Ru₃Pt₂Ni (space group P4/mmm), biaxial ε∥ = +1.5%, (100) plane | MACE-MPA-0 (machine-learned potential) | lowest optical phonon at the zone centre (negative if imaginary): 78.88 cm⁻¹
GeSiC₂ (space group P6̄m2), under uniaxial strain of +1.5% in the [11̄00] direction | HSE06+D3(BJ) | calculated smallest direct gap: 2.385 eV
MgAl₂SnO₆ (space group P3̄m1) | HSE06+D3(BJ) | calculated smallest direct gap: 1.600 eV
Pb₂SeTe (space group R3̄m), biaxial ε∥ = -1.5%, (0001) plane | HISS+SOC | volume: 30.9 Å³/atom
rock-salt GaN (space group Fm-3m) | DFT-LDA | volume: 9.3 Å³/atom; vs experiment: GaN (P63mc): volume 11.52 Å³/atom (diffraction)
MgZrIrTl (space group F4̄3m) | DFT (PBEsol) | elastic constant C44: 79.58 GPa | Poisson's ratio (Hill average): 0.383
Cu₂CdSnSeTe₃ (space group Cm), under uniaxial strain of +1.5% in the [010] direction | r2SCAN meta-GGA | energy relative to the unstrained cell: 1.168 meV/atom | uniaxial stress, positive in tension: 0.861 GPa
ScPd₂Zn₃ (space group P6/mmm) | HSE06 hybrid DFT | formation energy: -0.66 eV/atom